{"formula": "rocksalt SrTe", "sg": "Fm-3m", "xc": "LAK", "elastic constant C33 [GPa]": 81.8, "elastic constant C44 [GPa]": 16.7, "elastic constant C66 [GPa]": 16.7}
{"formula": "rocksalt NY", "sg": "Fm-3m", "case": "geometry optimized with r2SCAN", "experiment": "band gap = 1.5 eV", "xc": "G0W0@HSE06", "computed band gap [eV]": 1.42}
{"formula": "tetragonal NdO4V", "experiment": "highest zone-centre phonon = 871.1 cm⁻¹ (Raman)", "xc": "SCAN", "remark": "without LO-TO splitting", "highest zone-center phonon [cm-1]": 900}
{"formula": "NASICON-type O12P3RbTi2", "xc": "HSE06+D3", "isotropic shear modulus [GPa]": 64.5, "isotropic Young's modulus [GPa]": 167, "isotropic Poisson's ratio": 0.293, "elastic constant C11 [GPa]": 186, "elastic constant C12 [GPa]": 77.5, "elastic constant C13 [GPa]": 117}
{"formula": "B1 BrK", "experiment": "formation enthalpy = -94.12 kcal/mol (NaCl type, 298 K)", "xc": "HSE06 hybrid DFT", "formation energy [eV/atom]": -1.89}
{"formula": "marcasite-type FeSe2", "sg": "Pnnm", "experiment": "a = 4.8, b = 5.782, c = 3.583 Å (diffraction, on the paper's own axes)", "xc": "r2SCAN meta-GGA", "lattice constant a [Å]": 4.783, "lattice constant b [Å]": 5.759, "lattice constant c [Å]": 3.583}
{"formula": "Bi2Cl3Cs3I6", "sg": "P-3m1", "xc": "r2SCAN+D4", "formation energy [eV/atom]": -1.31}
{"formula": "scheelite O4SrW", "xc": "PBE+D3", "electronic permittivity": 3.52}
{"formula": "CeIn5Rh", "sg": "P4/mmm", "xc": "HSEsol", "formation energy [eV/atom]": -0.66}
{"formula": "L12 Rh3Zr", "experiment": "Debye temperature = 436 K (calorimetric)", "xc": "rev-vdW-DF2", "longitudinal speed of sound [km/s]": 5.92, "transverse speed of sound [km/s]": 3.29, "Debye temperature [K]": 438}
{"formula": "Heusler AlNi2Ti", "xc": "MS2", "spin moment of Ni [μB]": 0.34}
{"formula": "eulytite (Bi4O12Si3)", "xc": "DFT-LDA", "electronic permittivity": 4.34}
{"formula": "CuAs2O4", "sg": "P42/mbc", "xc": "LAK", "bulk modulus [GPa]": 39}
{"formula": "Ca(OH)2", "sg": "P-3m1", "experiment": "bulk modulus = 33 GPa", "xc": "B3LYP", "bulk modulus [GPa]": 25}
{"formula": "skutterudite CeOs4P12", "xc": "r2SCAN+rVV10", "remark": "in its own antiferromagnetic order", "magnetic moment [μB/atom]": 0.00}
{"formula": "CrO6Sc3", "sg": "R-3", "experiment": "a = 8.82, c = 10.22 Å", "xc": "rev-vdW-DF2", "lattice constant a [Å]": 8.777, "lattice constant c [Å]": 10.210}
{"formula": "AlB2-type B2U", "xc": "r2SCAN meta-GGA", "spin moment of U [μB]": 1.02}
{"formula": "AsK3Nb2Se11", "sg": "Cc", "case": "structure from r2SCAN with the rVV10 vdW correction", "xc": "B3LYP", "computed band gap [eV]": 2.34}
{"formula": "Bi2CdS4", "sg": "C2/m", "xc": "SCAN", "volume [Å³/atom]": 24.9}
{"formula": "CeSi", "sg": "Pnma", "experiment": "saturation moment per atom = 0.875 μB (orthorhombic FeB-type, single crystal)", "xc": "r2SCAN0", "magnetic moment [μB/atom]": 0.85}
{"formula": "scheelite-type IKO4", "experiment": "formation enthalpy = -467.2 kJ/mol (298 K)", "xc": "r2SCAN+D3", "formation energy [eV/atom]": -0.79}
{"formula": "LiNb3O8", "sg": "P21/c", "xc": "r2SCAN meta-GGA", "formation energy [eV/atom]": -2.86}
{"formula": "Cr3Si-type AlNb3", "experiment": "a = 5.187 Å (Cr3Si type)", "xc": "rev-vdW-DF2", "lattice constant a [Å]": 5.170}
{"formula": "AsYb", "sg": "Fm-3m", "experiment": "a = 5.698 Å (NaCl type)", "xc": "OFR2", "lattice constant a [Å]": 5.712}
{"formula": "CaO3Sn", "sg": "Pnma", "xc": "vdW-DF2", "elastic constant C33 [GPa]": 219, "elastic constant C44 [GPa]": 64.1, "elastic constant C66 [GPa]": 81.3}
{"formula": "N3PZn2", "sg": "Cmc21", "xc": "vdW-DF2", "formation energy [eV/atom]": -0.28}
{"formula": "Ag2I4MoO14", "sg": "C2/c", "xc": "SCAN", "formation energy [eV/atom]": -0.68}
{"formula": "cubic BaSnO3", "sg": "Pm-3m", "experiment": "a = 4.12 Å (perovskite)", "xc": "BEEF-vdW", "lattice constant a [Å]": 4.188}
{"formula": "CaWO4", "sg": "I41/a", "xc": "DFT (PBEsol)", "remark": "the highest polar mode's", "TO phonon at Γ [cm⁻¹]": 781}
{"formula": "hcp Mg", "sg": "P63/mmc", "xc": "PBE0", "remark": "the same as without the splitting, since it has no polar mode", "highest phonon at Γ with LO-TO splitting [cm⁻¹]": 260}
{"formula": "Mn2Sc Laves phase", "xc": "HSE06 hybrid DFT", "magnetic moment [μB/atom]": 0.01}
{"formula": "Cu2S4SnTl2", "sg": "Ibam", "case": "geometry optimized with r2SCAN", "xc": "HISS", "computed least direct gap [eV]": 1.83}